Computed values

* Fe2P-type Pt2Ge: SCAN+rVV10 E_f -0.4 eV/atom
* ScInSe2 (No. 166): r2SCAN (remark: doubtful) conduction-band effective mass 0.74 m0
* Fr2NaLiSe2 (P-4m2), +3% uniaxial strain along [100], other dimensions held: HSE06 calculated lowest direct bandgap 2.635 eV, median of the optical transition energies 6.373 eV, strain-induced change in total energy 2.487 meV atom⁻¹, uniaxial stress (tension positive) 0.868 GPa
* CaLaCuS3 (No. 63): r2SCAN calculated energy band gap 1.6 eV
* YMnCuSb2 (I-4m2): PBEsol+DMFT (remark: not the ground state) largest long-lived d-shell local moment in the paramagnetic state 3.269 μ_B, largest unscreened (instantaneous) d-shell local moment 3.453 μ_B
* NiAs-type palladium monotelluride: PET-OMAD-S (machine-learned potential) volume 21 Å^3/atom; vs expt.: volume 21.17 Å³/atom (diffraction)
* In2Se (Fmm2): PBEsol volume 27 Å^3/atom
* Cs2Cu2HfSe4 (No. 1): r2SCAN conduction-band effective mass 1.34 m0
* CoPt2Cu3 (No. 47): r2SCAN magnetization M 0.4 μB per atom
* Mn2FeSn3 (Cmmm): PET-OMat-S (machine-learned potential) (remark: without LO-TO splitting) maximum zone-center phonon frequency (no LO-TO splitting) 251 cm-1
* NbRh2Fe (No. 123): MS1 calculated energy band gap 0.0 eV
* BiS (P-3m1), +3.6% shear strain between [1-100] and [0001]: LDA calculated energy band gap 0.0 eV
* Hf3ZrO8 (I-42m), +2% biaxial strain in the (001) plane: r2SCAN (remark: without LO-TO splitting) maximum zone-center phonon frequency (no LO-TO splitting) 683 cm-1
* IrCoZnGa (No. 216): SCAN+rVV10 volume 12 Å^3/atom
* NaBe4As2P (No. 12): r2SCAN E_f -0.3 eV/atom
* WRh4Al3 (I4/mmm): r2SCAN-L calculated energy band gap 0.0 eV